Compound & Symmetry & Functional & Remark & Result & experiment \\
\hline
Ca1 Pb1 Sr1 & No. 62 & HSE06 with spin-orbit coupling & - & offset of the lowest direct bandgap above the fundamental bandgap (HSE06 hybrid functional with spin–orbit interaction) 0.00 eV; HSE06 band gap reduction due to spin-orbit coupling 0.22 eV & - \\
B1 Na1 O2 & No. 176 & r²SCAN & - & electronic dielectric constant 2.12; wavenumber of the softest optical phonon 79 1/cm; highest phonon frequency at Γ with the non-analytical term correction 1556 1/cm; dielectric factor 1/ε∞ − 1/ε0 in the Fröhlich coupling 0.245 & - \\
Cl9 Cs3 Ge1 Mn2 & No. 164 & r2SCAN+rVV10, averaged at 300 K & - & mean hole effective mass m_h* 1.19 m_0 & - \\
N3 Ru2 Y6 & No. 123 & r2SCAN+rVV10 & - & computed bandgap 0.0 eV & - \\
As2 Cu1 K5 & No. 194 & an independent-particle absorption spectrum (r2SCAN+rVV10, shifted to HSE06's gap) & - & maximum theoretical power conversion efficiency (PCE) of a solar absorber layer 50 nm thick 8.9 %; 589 nm birefringence 1.161; index of refraction n for 589 nm light 3.13; computed offset of the absorption edge above E_g 0.65 eV & - \\
As1 H1 Na4 & No. 88 & r²SCAN & - & computed Kane energy at the minimum direct band gap 0.93 eV; computed offset of the absorption edge above E_g 0.16 eV & - \\
Hg1 I4 K2 & No. 115 & r2SCAN with spin-orbit coupling & - & single-axis share of the spin texture at the conduction band minimum in r²SCAN 50 %; r2SCAN spin splitting at the conduction band minimum 19 meV; VBM spin splitting (r2SCAN) 0.000 meV; CBM k-linear spin-splitting strength (r2SCAN+SOC) 0.44 eV Å; r²SCAN linear spin-splitting constant α_VBM 0.02 eV Å & - \\
Sc1 Si1 Te1 & No. 164 & r²SCAN & - & density 4.43 g/cc; ΔE vs. competing phases 231 meV atom⁻¹; cohesive energy of the solid 4.41 eV atom⁻¹; DOS at the Fermi level 0.20 per eV per atom & - \\
Y2GeI2 & P-3m1 & r2SCAN+rVV10 & - & density 5.14 g/cc; ΔE vs. competing phases -56 meV atom⁻¹; cohesive energy of the solid 4.58 eV atom⁻¹ & - \\
ZrNI & C2/c & r2SCAN+D4 & - & density 5.10 g/cc & ZrNI (FeOCl type, Pmmn): density = 5.31 g/cm³ (X-ray density, X-ray powder diffraction) \\
KSe & Immm & r2SCAN+rVV10 & - & magnetic moment 0.0 μ_B/atom & - \\
ZrRu3C & Pm-3m & GGA-PBE & - & mean atomic volume 14 Å³/atom & - \\
Li3TaS4 & I-42m & HSE & - & computed smallest direct band-gap energy E_g,dir 3.99 eV & - \\
scheelite-type CaSeO4 & - & optB86b-vdW & - & computed bandgap 3.4 eV & - \\
kesterite Cu2ZnGeS4 & No. 82 & HSE & - & computed bandgap 1.9 eV & band gap = 2.25 eV (single crystal, spectroscopic ellipsometry at room temperature) \\
TlICl & C2/c & r2SCAN+rVV10 & - & magnetic moment 0.0 μ_B/atom & - \\
Zr2RuPt & Fm-3m & r2SCAN, for the best-conducting or the mean polarisation & - & lowest plasmon energy (best-conducting or mean polarization) 11.67 eV & - \\
Ag3 Au1 Br4 & No. 111 & HSE06 with spin-orbit coupling & - & computed bandgap 1.5 eV & - \\
Li3ScC4 & Immm & r²SCAN & - & magnetic moment 0.0 μ_B/atom & - \\
Al1 Ca2 Nd1 O5 & No. 99 & r²SCAN & 4f moments left out & magnetic moment 0.0 μ_B/atom & - \\
Au1 Li3 & No. 225 & anisotropic Eliashberg theory in PBEsol & - & T_c (aniso. Eliashberg) 1.4 K & - \\
ThFe2B6 & Immm & r²SCAN & - & density 8.09 g/cc; ΔE vs. competing phases 74 meV atom⁻¹; cohesive energy of the solid 6.27 eV atom⁻¹; DOS at the Fermi level 0.23 per eV per atom & - \\
C2 Zn1 & No. 187 & DFT-LDA & - & density 4.63 g/cc; DOS at the Fermi level 0.08 per eV per atom & - \\
AgAuS & P21/m & HSE & - & computed bandgap 0.8 eV & - \\